DFT results

Hf₄CN₂ (I4/mmm) by r²SCAN => mean density of states in a window of roughly ±0.2 eV centred on EF 0.443 states/eV per atom
NbMo₂ (P-3m1) by r²SCAN => cell volume per atom 16.3 Å³ per atom
α-LiAlO2 (R-3m), -1.5% uniaxial strain along [0001] by GGA-PBEsol => lowest ω_opt(Γ) (< 0 if imaginary) 268.4 cm⁻¹, mean phonon thermal conductivity κph at a temperature of 300 K 24.77 W/m·K, phonon thermal conductivity κph in the plane normal to c at 300 K 31.75 W/m·K, c-axis phonon thermal conductivity κph at T = 300 K 10.82 W/m·K, κl,avg (300 K, no isotope scattering) 25.86 W/m·K [experiment: unstrained LiAlO2 (P41212): thermal conductivity = 13.5 W/(m K) (300 K, experimental value quoted from Ortiz et al.)]
rutile OsO₂, under biaxial strain of +3% in the (001) plane by r²SCAN => cell volume per atom 11.0 Å³ per atom [experiment: unstrained OsO2 (P42/mnm): volume = 10.75 Å³/atom (diffraction)]